DFT results

Crystal & Space group & System & Theory & Remark & Result & measured \\
\hline
Ti$_9$Ta$_{11}$Ge$_8$C$_{16}$ & R-3m & - & r²SCAN & - & magnetic moment 0.00 μB/atom & - \\
Nd$_2$Ir & Pnnm & - & r²SCAN & - & density 9.33 g/cm³; energy above competing phases 20 meV/atom; states at Fermi level 0.69 per eV per atom & - \\
TbY$_3$Al$_8$ & R3m & - & r²SCAN & 4f moments left out & magnetic moment 0.00 μB/atom & - \\
Ir$_{13}$Ga$_{12}$Si$_{16}$ & Pm-3m & neutral missing iridium atom (V$_\text{Ir}$) & r²SCAN & - & change of the net moment by a vacancy 0.00 μB & - \\
BaO & P4/nmm & - & r2SCAN+rVV10 & - & formation energy -2.73 eV/atom & BaO (Fm-3m): formation enthalpy -548 kJ/mol, or -2.84 eV/atom (quoted experimental value) \\
(10-15) TiTa$_4$N$_5$ surface & P-62m & - & r²SCAN & - & work function 3.88 eV & - \\
Y5Ni10Al2 & Imm2 & compare: mixture & RPBE & - & band gap in RPBE 0.00 eV & - \\
GeSi$_3$HBr & P2$_1$/m & - & the study of doping limits (r2SCAN+rVV10, against HSE06's band edges) & - & n-type doping limit below the conduction-band bottom -0.23 eV & - \\
(010) Ge$_2$Se$_3$S surface & P2 & - & G₀W₀@r2SCAN, with the vacuum from r2SCAN & about 0.5 eV more on a face of like energy & ionisation energy by G0W0 6.59 eV; electron affinity by G0W0 4.32 eV & - \\
CuAl$_2$Cr$_3$S$_8$ & R3m & - & r²SCAN & - & bulk modulus 98 GPa & - \\
UV$_2$O$_8$ & Pnma & - & r²SCAN & - & shear modulus 17 GPa; Young's modulus 42 GPa & - \\
RbBa$_4$Nb$_{13}$O$_{22}$ & I4mm & - & r²SCAN & - & bulk modulus 159 GPa & - \\